Calculated properties

crystal & space group & system & theory & remark & result & lab value \\
\hline
Sn3SiO8 & Cmmm & - & PBE0@PBE & - & computed smallest direct gap 3.461 eV & - \\
Ca2ZrTiO6 & P4mm & - & GW (G₀W₀@PBEsol) & - & computed smallest direct gap 5.076 eV & - \\
TaNb5C6 & P-6 & +2% biaxial strain in the (0001) plane & DFT (r2SCAN) & - & strain normal to the (0001) plane -1.556 % & - \\
CrMnB8 & C2/m & +1.2% uniaxial strain along [100] & MACE-MPA-0 (machine-learned potential) & - & volume 7 Å³/atom & - \\
SrAl2SnO6 & I-42m & - & rigid-ion Morse (force field) & - & volume 10 Å³/atom & - \\
Co3NiSi4 & R3 & ε_biax = +3% in the (0001) plane & DFT-PBE & doubtful & energy relative to the unstrained cell 22.64 meV/atom & - \\
In2SeS & P3m1 & at 4.5 GPa & PET-OMAD-S+D3(BJ) (machine-learned potential) & - & volume 24 Å³/atom & - \\
Ba3SiO & Pm-3m & - & SevenNet-0 (machine-learned potential) & - & volume 33 Å³/atom & - \\
Ni3Pd3Sn2 & Pmm2 & - & PET-OMat-S (machine-learned potential) & - & volume 15 Å³/atom & - \\
SnPtS4 & - & sheet & HSE06@PBE & - & electron affinity 4.6 eV & - \\
Sc6GaN7 & Immm & ε_biax = +0.5% in the (001) plane & DFT-PBEsol & - & volume 11 Å³/atom & - \\
iodine trifluoride (IF3) & Cmc2_1 & - & WC & - & hole mass (harmonic mean over directions) 1.449 m_e & - \\
HfTi3N4 & Cmmm & +2.25% shear strain between [100] and [010] & GFN1-xTB (tight binding) & - & energy relative to the unstrained cell 1.642 meV/atom; shear stress 2.481 GPa & - \\
VMoN2 & P-6m2 & +2% biaxial (0001) strain at constant perpendicular cell length & DFT-PBEsol & - & mean distance to the nearest neighbour 2.112 Å; shortest distance from N to its first shell of neighbours 2.075 Å; longest distance from N to its first shell of neighbours 2.184 Å & - \\
copper indium sulfide (CuInS2) & P3m1 & using the CuInSe2 cell parameters & HSE06+D3(BJ) & - & computed band gap 0.0 eV & unstrained CuInS2 (chalcopyrite, I-42d): band gap = 1.5 eV (298 K) \\
γ-titanium aluminide & P4/mmm & - & DFT-PBEsol & without LO-TO splitting & top optical phonon 312 cm-1 & - \\
TiSiC2 & P3m1 & - & DFT-PBEsol & doubtful & hole mass (harmonic mean over directions) 4.648 m_e & - \\
HfSn3O8 & P-42m & - & PBE0 & - & computed smallest direct gap 4.098 eV & - \\
InAlPSb & Pmm2 & under uniaxial strain of +2.25% in the [100] direction, other dimensions fixed & DFT-PBE & - & computed smallest direct gap 0.392 eV & - \\
CuInTe2 & R3m & - & DFT-PBEsol & - & energy of formation -0.2 eV/atom & CuInTe2 (I-42d): formation enthalpy = -107.1 kJ/mol \\
FeB-type titanium monosilicide & Pnma & ε_biax = +3% in the (010) plane & DFT-PBEsol & - & lattice constant a 6.646 Å; lattice constant b 3.545 Å; lattice constant c 5.113 Å; density 4.188 g/cm³; mean distance to the nearest neighbour 2.485 Å; shortest distance from Ti to its first shell of neighbours 2.572 Å & TiSi (Pnma): a = 6.55, b = 3.64, c = 4.99 Å (published cell of synthetic TiSi, on the paper's own axes); unstrained TiSi (Pnma): density = 4.21 g/cm³ (X-ray) \\
hcp cobalt & P6_3/mmc & pressurized to 15 GPa & DFT-PBEsol & - & density of states within about 0.2 eV of the Fermi level 0.824 states/eV per atom; spin polarisation near the Fermi level -53.86 %; largest spin moment on one atom 1.589 μB & Co (P63/mmc) at ambient pressure: ordered moment = 1.71 μB (powder, for Co) \\
Ni2AgIn & P-6m2 & ε_biax = -1.5% in the (0001) plane & DFT-PBEsol & - & density of states within about 0.4 eV of the Fermi level 0.734 states/eV per atom; energy relative to the unstrained cell 4.685 meV/atom; mean in-plane stress, positive in tension -2.998 GPa & - \\
SnTe & - & sheet, -1.5% uniaxial strain in its plane, at right angles to a shortest lattice vector & PET-OMat-S (machine-learned potential) & - & energy relative to the unstrained cell 0.882 meV/atom; uniaxial stress, positive in tension -0.350 N/m & - \\
SnGeS2Te2 & Pm & pressurized to 1.5 GPa & PBE+D3(BJ) & - & volume 24 Å³/atom & - \\
Ca3Ru2S7 & C2/m & at 1 GPa & DFT-PBEsol & - & lattice constant a 5.914 Å; lattice constant b 6.331 Å; lattice constant c 12.76 Å; density 3.887 g/cm³; mean distance to the nearest neighbour 2.423 Å; mean distance from the Ca site to its first shell of neighbours 3.215 Å & - \\
VTaO4 & Cmmm & - & DFT-PBE & - & volume 11 Å³/atom & - \\
Bi2Sb2Te3Se3 & - & nanosheet, in-plane strain: -1.6%, biaxial & DFT (LDA) & - & energy relative to the unstrained cell 4.133 meV/atom; mean in-plane stress, positive in tension -1.436 N/m & - \\
Cd2HgS2Se & P3m1 & - & hybrid DFT (HSE06) & - & computed smallest direct gap 0.865 eV & - \\
AgLaO2 & I4_1/amd & - & HSE03 & - & computed smallest direct gap 2.456 eV & - \\
WMo3S8 & - & nanosheet, uniaxial strain εxx = +3%, x ∥ shortest lattice vector & DFT (r2SCAN) & - & ionization energy 6.0 eV & - \\
aluminum niobate (AlNbO4) & P2_1 & - & hybrid DFT (HSE06) & - & computed smallest direct gap 4.144 eV & - \\